Computed values

CsSbCl₆ in R3̄, -2.4% equibiaxial strain in (0001) by r2SCAN+D3(BJ)-ATM -> static dielectric constant κ 5.3
CsAgSe in P4/nmm by SG4 (remark: doubtful) -> static dielectric constant κ 12.6
Rb₄BeAs₂ in R3̄m by DFT-PBEsol (remark: doubtful) -> static dielectric constant κ 8.6
BaCF in C2/m, -1.2% equibiaxial strain in (001) by DFT-r2SCAN -> static dielectric constant κ 8.2
LiCuInAlTe₄ in I4̄ by DFT-PBEsol (remark: doubtful) -> static dielectric constant κ 11.4
Rb₆Cl₂I₃Br in C2 by DFT-r2SCAN -> static dielectric constant κ 6.0
YMg₂SbO₆ in R3 by r2SCAN+D3(BJ) -> static dielectric constant κ 11.3
C in Fd3̄m, sheared by +3.38% between the [001] and [110] axes by DFT-r2SCAN -> static dielectric constant κ 5.8 [lab value: unstrained C (diamond, Fd-3m): static permittivity 5.5 (298 K)]
3C-SiC in F4̄3m by r2SCAN+D4 -> static dielectric constant κ 9.8 [lab value: static permittivity 9.7 (3C, 300 K)]
2H-YCuO₂ in P6₃/mmc, sheared by +1.2% between the [112̄0] and [11̄00] axes by DFT-PBEsol -> static dielectric constant κ 11.1
BaTa₂O₆ in C2/m by DFT-PBEsol -> static dielectric constant κ 14.2 [lab value: BaTa2O6 (phase not stated): static permittivity 22 (film)]
KHClI in Pm, at 4 GPa by DFT-PBEsol -> static dielectric constant κ 9.2
Ba₂CaB₂Se₄O₂ in P1̄ by DFT-PBEsol -> static dielectric constant κ 10.8
ordered Ca₀.₈Sr₀.₂O in I4/m by DFT-PBEsol -> static dielectric constant κ 18.3
CO₂ in C2, (001) plane strained biaxially by -3%, remaining dimensions unchanged by DFT-PBEsol -> static dielectric constant κ 5.2 [lab value: unstrained CO2 (Pa-3): static permittivity 2.12 (polycrystal, 96% dense, time-domain reflectometry)]
Li2PtO3 in C2/m, +2.25% uniaxial strain along [100] by DFT-PBEsol -> static dielectric constant κ 23.9
RbNa2AgO2 in Pnnm by DFT-PBEsol -> static dielectric constant κ 9.5
LiNbO3-type ZnTiO₃, uniaxially strained by -4.5% along [0001], zero transverse strain by r2SCAN+D3(BJ)-ATM -> static dielectric constant κ 34.6 [lab value: unstrained ZnTiO3 (R-3): static permittivity 21 (ceramic, at microwave frequency)]
Cs2NaScH6 in Fm-3m by DFT (LDA) -> static dielectric constant κ 10.0
BaSrInAsO6 in F-43m by DFT-r2SCAN (remark: doubtful) -> static dielectric constant κ 20.3
ScZn₃InO₆ in R3m by DFT-r2SCAN -> static dielectric constant κ 11.7
CuAgAl₂Se₄ in I4̄ by DFT-PBEsol (remark: doubtful) -> static dielectric constant κ 10.0
ZnS in P3m1, +1% equibiaxial strain in (112̄0) by DFT-PBEsol -> static dielectric constant κ 9.1 [lab value: unstrained ZnS (F-43m): static permittivity 8.9 (300 K, oscillator fit to infrared reflectivity)]
NaS in P1̄ by DFT-r2SCAN -> static dielectric constant κ 6.2
Y₂S₃ in Fddd by DFT-r2SCAN -> static dielectric constant κ 14.1
In2Al2P3As in R3m, +1% uniaxial strain along [0001] by DFT-PBEsol (remark: doubtful) -> static dielectric constant κ 12.7
MgAu₂GeS₂Se₂ in C2 by DFT-PBEsol (remark: doubtful) -> static dielectric constant κ 9.7
wurtzite-derived Mg₂PN₃, -0.5% uniaxial strain parallel to [001] by DFT-r2SCAN -> static dielectric constant κ 9.3
Mg₂AgAlTe₄ in I4̄2m by DFT-r2SCAN -> static dielectric constant κ 8.2
Mg₃GeSe₄ in I4̄2m, lattice parameters set to Mg₃SnSe₄ values by DFT-r2SCAN -> static dielectric constant κ 10.0
BaPdH₂ in R3̄m by DFT-PBEsol (remark: doubtful) -> static dielectric constant κ 17.0
MgCd₂Be₂Te₅ in I4̄m2, sheared by +3.38% between the [001] and [110] axes by DFT-PBEsol -> static dielectric constant κ 10.1